[r²SCAN] Ge₃As₄ in #220: average volume per atom = 23.2 Å^3/atom
[BEEF-vdW] Al₅Sb₃As₂ in #8: average volume per atom = 27.6 Å^3/atom
[MS1] IrGe in P63/mmc: average volume per atom = 15.9 Å^3/atom [measured: IrGe (Pnma): volume = 15.37 Å³/atom (diffraction)]
[vdW-DF3-opt1] PdCd in #51: average volume per atom = 16.7 Å^3/atom [measured: PdCd (P4/mmm): volume = 16.64 Å³/atom (diffraction)]
[r²SCAN] SrCrO4 in I41/amd: average volume per atom = 15.6 Å^3/atom [measured: SrCrO4 (P21/c): volume = 14.26 Å³/atom (diffraction)]
[HSE03+SOC] BaAu2Bi2 in P21/m: average volume per atom = 29.0 Å^3/atom
[GGA-PBEsol] WRh2Cu in Fmmm (remark: doubtful: it relaxed to a cell whose proportions differ from the given one's by over 8%): average volume per atom = 13.5 Å^3/atom
[GFN1-xTB (tight binding)] BeTe in #136: average volume per atom = 22.6 Å^3/atom
[PET-OMat-S (machine-learned potential)] Lu₂TeSeH₂ in #187: average volume per atom = 17.0 Å^3/atom
[r²SCAN] Zn4SeS2Te in Cm, +1.2% uniaxial strain along [100]: average volume per atom = 22.6 Å^3/atom
[optB88-vdW] LaCu₂Ga₃ in #191, +1.6% isotropic strain within the (101̄0) plane: average volume per atom = 18.1 Å^3/atom
[PET-OMat-S (machine-learned potential)] BaMg2Ge2 in I4/mmm: average volume per atom = 25.2 Å^3/atom [measured: volume = 24.71 Å³/atom (diffraction)]
[EAM (force field)] 4H-Ag in #194, +1.2% uniaxial strain parallel to [112̄0]: average volume per atom = 17.2 Å^3/atom [measured: unstrained Ag (P63/mmc): volume = 18.04 Å³/atom (diffraction)]
[PET-MAD-S 1.6 (machine-learned potential)] Tl₂Na₂TiTe₄ in #21: average volume per atom = 42.0 Å^3/atom
[MACE-MPA-0+D3(BJ) (machine-learned potential)] K2OsO2Cl4 in I4/mmm: average volume per atom = 25.0 Å^3/atom [measured: volume = 23.76 Å³/atom (diffraction)]
[GGA-PBEsol] CaCdZn₂S₄ in #38, +0.75% uniaxial strain parallel to [100]: average volume per atom = 23.0 Å^3/atom
[r²SCAN] ZnB2SiO6 in R-3: average volume per atom = 8.2 Å^3/atom
[DFT-LDA] CsIF6 in R-3, +1% biaxial strain in the (10-10) plane: average volume per atom = 16.6 Å^3/atom
[PET-OMAD-S+D3(BJ) (machine-learned potential)] AlS in #194: average volume per atom = 20.3 Å^3/atom
[GGA-PBEsol] CaMg₃Se₄ in #8: average volume per atom = 28.0 Å^3/atom
[GGA-PBEsol] Al₂CoRh₃Ni₂ in #69: average volume per atom = 12.2 Å^3/atom
[optB88-vdW] Ba2AuCu in R3m: average volume per atom = 38.1 Å^3/atom
[r²SCAN] Mg₂Cd₂ZnS₅ in #119: average volume per atom = 23.1 Å^3/atom
[HSE] Si₃C₂ in #8, -1.6% isotropic strain within the (001) plane: average volume per atom = 11.5 Å^3/atom